Simulation summary

TiNBr (space group R-3m), uniaxial [11-20] strain of -3%
functional: MACE-MPA-0+D3(BJ) (machine-learned potential)
volume: 16.7 Å³ per atom
measured: unstrained TiNBr (Pmmn): volume 18.26 Å³/atom (diffraction)

BaIr2Ni (space group R3m)
functional: HSEsol
volume: 21.7 Å³ per atom

Li2CaOSe (space group P4/mmm)
functional: HSE06
volume: 15.4 Å³ per atom

Ru2PtNi (space group Pmmm)
functional: r²SCAN
volume: 13.3 Å³ per atom

CaAg2Zn2 (space group I4/mmm)
functional: PBEsol
volume: 19.4 Å³ per atom

MgYCu3Ag (space group R3m)
functional: r2SCAN-L
volume: 16.7 Å³ per atom

ordered In0.4Al0.6P0.8As0.2 (space group R3m)
functional: HSE06
volume: 23.0 Å³ per atom

CdAlAsS (space group R3m)
functional: MACE-MPA-0+D3(BJ) (machine-learned potential)
volume: 23.8 Å³ per atom

RbGeP (space group R3m)
functional: r2SCAN+D3(BJ)
volume: 26.4 Å³ per atom

Ba2AgCu (space group R3m)
functional: r²SCAN
volume: 39.0 Å³ per atom

WRu2Zn (space group Fm-3m)
functional: LDA
volume: 13.6 Å³ per atom

ScZn2NiB (space group P4/mmm)
functional: SevenNet-0 (machine-learned potential)
volume: 13.4 Å³ per atom

Pb4CGe3 (space group P-4m2), biaxially strained by +1.5% in the (001) plane
functional: rev-vdW-DF2
volume: 30.0 Å³ per atom

MgLaScCd (space group Imm2)
functional: HSE06
volume: 26.9 Å³ per atom

TiTeHI (space group R3m)
functional: LDA
volume: 19.2 Å³ per atom

Ti4IrAg (space group P4/mmm), P = 8 GPa
functional: r²SCAN
volume: 15.5 Å³ per atom

Y2HfNiCu2Al3 (space group Amm2)
functional: LDA
remark: doubtful: it relaxed to a cell whose proportions differ from the given one's by over 8%
volume: 16.9 Å³ per atom

KNaBaSn (space group F-43m)
functional: optB88-vdW
volume: 35.3 Å³ per atom

Sr6TiO8 (space group Fm-3m)
functional: r²SCAN
volume: 16.8 Å³ per atom

Al4PBiSb2 (space group R3m)
functional: PET-MAD-S 1.6 (machine-learned potential)
volume: 27.8 Å³ per atom

Nb2CN (space group Imm2)
functional: OFR2
volume: 11.1 Å³ per atom

ordered Hg0.25Zn0.75Te (space group Amm2)
functional: PBEsol
volume: 29.5 Å³ per atom

MoPtAl2 (space group P4/mmm), biaxially strained by -2% in the (001) plane
functional: r²SCAN
volume: 14.5 Å³ per atom

Ni5AuSn6 (space group R-3), biaxially strained by -2.25% in the (0001) plane
functional: r²SCAN
volume: 17.5 Å³ per atom